At the r2SCAN meta-GGA level, Sr₈RuIr₃ (Pm3̄m) (under uniaxial strain of -1% in the [111] direction) shows a unit-cell parameter a of 7.217 Å, a density of 6.091 g/cc, a mean nearest-neighbour (NN) spacing of 3.100 Å, a smallest first-neighbour distance of ruthenium of 3.102 Å, a longest Ru bond length in the first coordination shell of 3.143 Å and a mean lateral strain ε_lat of 0.414 %. At the DFT (PBEsol) level, Ga₂AlN₃ (P3m1) (remark: without LO-TO splitting) shows a highest phonon wavenumber at q = 0 (without LO–TO splitting) of 746 1/cm. At the AM05 level, Sc5Al3N8 (R-3m) shows a theoretical minimum direct band gap of 1.434 eV. At the HISS level, Ge₄SSeTe₂ (R3m) (under an applied pressure of 6 GPa) shows a theoretical minimum direct band gap of 0.662 eV. According to PET-OMAD-S (machine-learned potential), B₃As₂Sb (I4̄m2) (shear strain of +4.5% between the [001] and [110] directions) has an elastic strain energy of 10.28 meV/atom and a σ_shear of 4.929 GPa. According to PET-OMat-S (machine-learned potential), CdZnS₂ (R3m) (shear strain of +4.5% between the [0001] and [112̄0] directions) has an elastic strain energy of 2.917 meV/atom and a σ_shear of 0.889 GPa. When unstrained Cu2SnS3 (Cc) is measured, the volume is 20.11 Å³/atom (diffraction). At the DFT (PBEsol) level, mohite (Cu₂SnS₃) (under uniaxial strain of +1% in the [001] direction) shows a cell volume per atom of 19.6 Å³ per atom. At the rMS-RPBEl level, BaCaCu (I4mm) shows a theoretical electronic band gap of 0.00 eV. Experiment gives TaSe2 (P63/mmc) a volume of 21.58 Å³/atom (diffraction). At the HSE06+D3(BJ) level, TaSe2 (R-3m) shows a cell volume per atom of 20.7 Å³ per atom. At the r²SCAN+D3(BJ) level, YInS₃ (Cmc2₁) (in the ScInS₃ lattice) shows a mean nearest-neighbour (NN) spacing of 2.468 Å and an average Y-site bond length (6 nearest neighbors) of 2.681 Å. Measurements on Cu3SbS4 (I-42m) find a highest zone-centre phonon of 340 cm⁻¹ (nanostructure, micro-Raman). At the DFT (PBEsol) level, famatinite (Cu₃SbS₄) (remark: without LO-TO splitting) shows a highest phonon wavenumber at q = 0 (without LO–TO splitting) of 306 1/cm. At the OFR2 level, Si₃GeC₆ (Cm) (biaxially strained by +1.5% in the (100) plane, cell otherwise fixed) shows an elastic strain energy of 6.523 meV/atom and a mean biaxial stress (tension positive) of 7.206 GPa. At the PET-OMat-S (machine-learned potential) level, SrCu₂GeSi (I4mm) shows a formation enthalpy of -0.36 eV per atom. At the PBEsol+DMFT level, YFeB (P4/nmm) shows a maximum instantaneous local moment of a d shell of 1.890 Bohr magnetons. At the DFT (PBEsol) level, orthorhombic perovskite SrZrO₃ (Pnma) (shear strain of +4.5% between the [010] and [100] directions) (remark: without LO-TO splitting) shows a highest phonon wavenumber at q = 0 (without LO–TO splitting) of 777 1/cm. At the DFT (PBEsol) level, CsNaPdH₂ (I4mm) ((001) in-plane biaxial strain of +1.5%) shows a cell volume per atom of 22.1 Å³ per atom.